Simulation summary

CuPt-ordered Ga0.5Al0.5As [No. 160] was studied in PBEsol, where its V/N equals 23.0 Å³/atom.
cubic Ba2BiTaO6 was studied in PET-MAD-S 1.6 (machine-learned potential), where its V/N equals 15.9 Å³/atom.
Sn2GeSi [P-4m2] was studied in PBE, where its V/N equals 28.9 Å³/atom.
Within optB88-vdW, post-perovskite CaIrO3 (external pressure of 4 GPa) is found to have a V/N of 11.3 Å³/atom. Experimentally, CaIrO3 (Cmcm) at ambient pressure has a volume of 11.34 Å³/atom (diffraction).
Within LDA, Pd2HgMgO4 [No. 12] is found to have a V/N of 12.5 Å³/atom.
Within r2SCAN+rVV10, Cu2HN [No. 160] is found to have a V/N of 9.4 Å³/atom.
WO2S [P4/mmm] was studied in PBE, where its V/N equals 17.4 Å³/atom.
Within PET-OMat-S (machine-learned potential), LaRu3Si2 [No. 191] (remark: doubtful: it relaxed to a cell whose proportions differ from the given one's by over 8%) is found to have a V/N of 16.9 Å³/atom. Experiment gives LaRu3Si2 (P63/m) a volume of 16.55 Å³/atom (diffraction).
wurtzite MgTe (-3% (0001) biaxial strain) was studied in MACE-MPA-0+D3(BJ) (machine-learned potential), where its V/N equals 31.9 Å³/atom. When unstrained MgTe (P63mc) is measured, the volume is 33.00 Å³/atom (diffraction).
Within MACE-MPA-0 (machine-learned potential), SnSi5C6 [No. 156] (-2.4% (0001) biaxial strain) is found to have a V/N of 11.0 Å³/atom.
Within PBEsol, Hf2GeO6 [No. 164] is found to have a V/N of 10.1 Å³/atom.
Within MACE-MPA-0 (machine-learned potential), Pb2TiSnO6 [No. 107] (-0.5% (001) biaxial strain) is found to have a V/N of 13.5 Å³/atom.
Within PBEsol, PtNi3Si4 [R3] (-3% biaxial strain in the (0001) plane) is found to have a V/N of 11.8 Å³/atom.
Within PET-MAD-S 1.6 (machine-learned potential), ordered CdS0.5Se0.5 [No. 123] (+1% (001) biaxial strain) is found to have a V/N of 21.8 Å³/atom.
Li2ScAsS4 [C2/m] was studied in PBE, where its V/N equals 18.1 Å³/atom.
Within PBEsol, chalcopyrite CuInSe2 [No. 122] is found to have a V/N of 24.1 Å³/atom. Experimentally, CuInSe2 (I-42d) has a volume of 24.29 Å³/atom (diffraction).
Within PBE, Ge11C [No. 8] is found to have a V/N of 21.8 Å³/atom.
Within optB88-vdW, WMoSe2Te2 [P3m1] is found to have a V/N of 24.4 Å³/atom.
Nb [Im-3m] (at 8 GPa) was studied in MACE-MPA-0 (machine-learned potential), where its V/N equals 17.5 Å³/atom. Experiment gives Nb (Im-3m) at ambient pressure a volume of 17.98 Å³/atom (diffraction).
Within PBE, Au3Ga3Sb2 [No. 25] is found to have a V/N of 23.6 Å³/atom.
AgAlOSe [No. 160] was studied in PBE, where its V/N equals 19.5 Å³/atom.
Within PET-MAD-S 1.6 (machine-learned potential), SiTa [I-4m2] is found to have a V/N of 16.6 Å³/atom.
IrCo2Cu2Al10 [No. 99] (+2% (001) biaxial strain) was studied in PET-OMAD-S (machine-learned potential), where its V/N equals 16.0 Å³/atom.
Within PBE, TaZrC2 [No. 187] (external pressure of 6 GPa) is found to have a V/N of 13.8 Å³/atom.
hcp Ru [No. 194] was studied in PBE, where its V/N equals 13.8 Å³/atom. In experiments on Ru (P63/mmc), the volume is 13.55 Å³/atom (diffraction).
Cd3BiAs [Cmme] was studied in PET-MAD-S 1.6 (machine-learned potential) (remark: doubtful: it relaxed to a cell whose proportions differ from the given one's by over 8%), where its V/N equals 28.8 Å³/atom.
Within optB88-vdW, W3ZrSi5 [No. 8] is found to have a V/N of 15.4 Å³/atom.
cubic perovskite CaTiO3 was studied in PBE, where its V/N equals 11.8 Å³/atom. Experimentally, CaTiO3 (Pnma) has a volume of 11.17 Å³/atom (diffraction).
Within PBEsol, FeTi2S2Se2 [No. 12] (external pressure of 10 GPa) is found to have a V/N of 14.5 Å³/atom.
Within MACE-MPA-0 (machine-learned potential), Ti3Co3SnSi2 [P-62m] is found to have a V/N of 14.2 Å³/atom.
Zr3CN [No. 160] was studied in PBEsol, where its V/N equals 14.7 Å³/atom.
Within LDA, TiNbVN3 [Imm2] is found to have a V/N of 9.3 Å³/atom.